[DFT-r2SCAN] ilmenite-type ZnSiO3 (space group R-3): volume = 9 Å³ per atom [experimental value: ZnSiO3 (C2/c): volume 11.05 Å³/atom (diffraction)]
[PET-OMat-S (machine-learned potential)] Li₂Cd₂NAs (space group R3m, #160), at p = 15 GPa: volume = 14 Å³ per atom
[DFT-PBEsol] Ag₂PbAsI (space group P3m1, #156), +1.5% equibiaxial strain in (0001): volume = 27 Å³ per atom
[PET-OMat-S+D3(BJ) (machine-learned potential)] In₂GaSb₃ (space group Cc, #9), +0.5% equibiaxial strain in (010): volume = 33 Å³ per atom
[PET-OMat-S (machine-learned potential)] TaWO₅ (space group Pmma, #51): volume = 13 Å³ per atom
[DFT-PBE] Pb2HfTiO6 (space group Pmm2), +0.5% biaxial strain in the (001) plane: volume = 14 Å³ per atom
[r2SCAN+rVV10] ordered GeS₀.₄Se₀.₆ (space group C2/m, #12), at p = 1.5 GPa: volume = 20 Å³ per atom
[EAM (force field)] Pt2Cu (space group I4/mcm): volume = 14 Å³ per atom